DFT results

With LDA, we obtain for tin selenide (space group F-43m) an energy relative to the I4/mmm structure of 306.0 meV/atom. Calculations on rhombohedral CoLa2MnO6 with r2SCAN yield a net magnetic moment of 0.6 μB per atom. Measurements on CoLa2MnO6 (P21/c) find a saturation moment per atom of 0.568 μB (powder, 5 K, vibrating-sample magnetometry at 5 T). Calculations on ZrTi2Pt3Si3 (space group P3m1) with PET-OMat-S+D3(BJ) (machine-learned potential) yield a volume of 17 Å³ per atom. With G0W0+BSE, we obtain for MgSc2SiO6 (space group R-3) a binding energy of the lowest direct exciton of 1.003 eV, an energy of the lowest bright exciton of 6.349 eV and a refractive index at 589 nm with excitons of 1.935. Calculations on Hg5S2Te3 (space group I-4m2) (+3.38% shear strain between [001] and [110]) with r2SCAN yield a mean distance to the nearest neighbour of 2.667 Å, a shortest distance from Te to its first shell of neighbours of 2.791 Å and a longest distance from Te to its first shell of neighbours of 2.855 Å. With rev-vdW-DF2, we obtain for lead carbonate (space group Pmmn) a volume of 12 Å³ per atom. When PbCO3 (Pnma) is measured, the volume is 13.54 Å³/atom (diffraction). With OFR2, we obtain for HfW2CrN2 (space group P4mm) a calculated band gap of 0.0 eV. Calculations on PbRuO3 (space group P21/m) (at 2 GPa) with mTASK (remark: doubtful) yield a hole mass (harmonic mean over directions) of 0.722 m_e. With PBEsol, we obtain for USbTe (space group P4/nmm) a bulk modulus of 74 GPa. Calculations on GdRhP (space group I41md) with PBEsol+U+SOC yield a density of states within about 0.2 eV of the Fermi level of 0.507 states/eV per atom, a largest spin moment on one atom of 6.868 μB and a largest orbital moment on one atom, in size of 0.007 μB. With HSE06, we obtain for PtRhNiAl3 (space group P4mm) an elastic constant C33 of 252.9 GPa, an elastic constant C44 of 105.8 GPa, a Poisson's ratio (Hill average) of 0.315, a longitudinal speed of sound in a polycrystal of 5.744 km/s, a transverse speed of sound in a polycrystal of 2.986 km/s and an elastic Debye temperature of 422.0 K. Calculations on CoPt7 (space group I4/mmm) with r²SCAN+SOC yield a net magnetic moment of 0.5 μB per atom. With PBEsol, we obtain for MnRu5Ga4 (space group P4/mmm) a bulk modulus of 234 GPa. With mBEEF, we obtain for SbSe2 (space group C2/m) (remark: doubtful: it includes the strain energy of another functional's geometry) a formation energy of -0.1 eV per atom. Calculations on InAlPAs (space group P3m1) with r2SCAN yield a mean electron effective mass of 0.13 electron masses. Calculations on TiNi2Al (space group Fm-3m) (+1.6% biaxial strain in the (001) plane) with PBEsol yield a volume of 13 Å³ per atom.